Simulation summary

Cr3F8 (Immm)
functional: r²SCAN
net spin moment: 0.00 Bohr magnetons per atom

Cd2MnUO6 (C2/c, no. 15)
functional: PBEsol, on the structure from r2SCAN+U
optical dielectric constant ε∞ (PBEsol): 6.33

VFeBC (Cmcm)
functional: r²SCAN
ΔE vs. competing phases: 67 meV per atom
electronic DOS g(EF): 0.36 per eV per atom

moganite (SiO2) (C2/c)
functional: r²SCAN
V/N: 12.7 Å³/atom
experiment: volume 12.67 Å³/atom (298 K, diffraction)

Ba2MgP2 (Ibam, no. 72)
functional: GGA-PBE
net spin moment: 0.00 Bohr magnetons per atom

LuScS3 (Pnma, no. 62)
functional: HSE
computed minimum vertical gap between the valence and conduction bands: 2.98 eV

CsReF5 (C2/m, no. 12)
functional: r²SCAN
V/N: 17.6 Å³/atom

ScTaB3 (Cmcm, no. 63), spin-unpolarized
functional: r²SCAN
incompressibility: 241 GPa

lithium orthosilicate (Li4SiO4) (C2, no. 5)
functional: HSE
computed Eg: 7.07 eV

MnNi2Be (P4/mmm, no. 123)
functional: r2SCAN+rVV10
net spin moment: 0.00 Bohr magnetons per atom

ZnMn2O4 (I41/amd)
functional: r2SCAN+rVV10
density ρ: 5.34 g cm⁻³
ΔE vs. competing phases: -28 meV per atom
cohesive energy per atom: 4.90 eV atom⁻¹
experiment: density 5.252 g/cm³ (hetaerolite, X-ray density)

Sr13Ni2Zn2 (Immm, no. 71), spin-unpolarized
functional: r²SCAN
density ρ: 3.24 g cm⁻³
cohesive energy per atom: 2.07 eV atom⁻¹
electronic DOS g(EF): 0.728 per eV per atom

Ba3Ir2O9 (R-3m, no. 166)
functional: r2SCAN+rVV10
ΔE vs. competing phases: -28 meV per atom

YAuGe (Imm2, no. 44)
functional: r²SCAN
incompressibility: 97 GPa

MgNiTc2O6 (R3, no. 146)
functional: r2SCAN+U
largest atomic magnetic moment: 1.67 μB
FM stabilisation energy against the most favourable competing order: -166 meV per magnetic atom

Mg5O3(TeO3)2 (R32)
functional: HSE
computed minimum vertical gap between the valence and conduction bands: 3.94 eV

delta-tungsten mononitride (P-6m2, no. 187)
functional: r²SCAN
V/N: 10.2 Å³/atom
experiment: volume 10.23 Å³/atom (diffraction)

ikaite (CaCO3·6H2O)
functional: r2SCAN+D3
computed Eg: 5.69 eV

half-Heusler NbRhSn
functional: r²SCAN
V/N: 19.6 Å³/atom
experiment: volume 19.21 Å³/atom (diffraction)

K2SnBr6 (P21/c)
functional: HSE06 with spin-orbit coupling
Eg,dir − Eg (HSE06+SOC): 0.00 eV
HSE06 energy gap without minus with spin-orbit interaction: 0.08 eV

RbP3O8 (P-3, no. 147)
functional: r²SCAN
E_f: -2.25 eV atom⁻¹

LuNi2B2 (I4/mmm, no. 139)
functional: r²SCAN
net spin moment: 0.07 Bohr magnetons per atom

Sr2CrWO6 (I4/mmm, no. 139)
functional: r2SCAN+U
E_f: -2.79 eV atom⁻¹

ThUPdPt5 (P4/mmm, no. 123)
functional: r2SCAN+rVV10
V/N: 18.0 Å³/atom

BaCrReO6 (F-43m, no. 216)
functional: r2SCAN+U
saturation magnetic polarisation Js: 0.00 T

LiMn3Pt2Sn3 (Imm2)
functional: r²SCAN
net spin moment: 1.31 Bohr magnetons per atom

Rb2PdO2 (Immm, no. 71)
functional: r2SCAN+rVV10
density ρ: 5.87 g cm⁻³
ΔE vs. competing phases: -69 meV per atom
cohesive energy per atom: 3.54 eV atom⁻¹

BaLu2O4 (Fd-3m, no. 227)
functional: r2SCANh
V/N: 16.7 Å³/atom

PbSnF4 (P21/m)
functional: r²SCAN
net spin moment: 0.00 Bohr magnetons per atom

defect chalcopyrite zinc gallium selenide
functional: r2SCANh
net spin moment: 0.00 Bohr magnetons per atom

ScNiAs (Pnma, no. 62)
functional: GGA-PBE
net spin moment: 0.00 Bohr magnetons per atom

ZnMnCl4 (P2/m, no. 10)
functional: r2SCAN+U+rVV10
V/N: 21.9 Å³/atom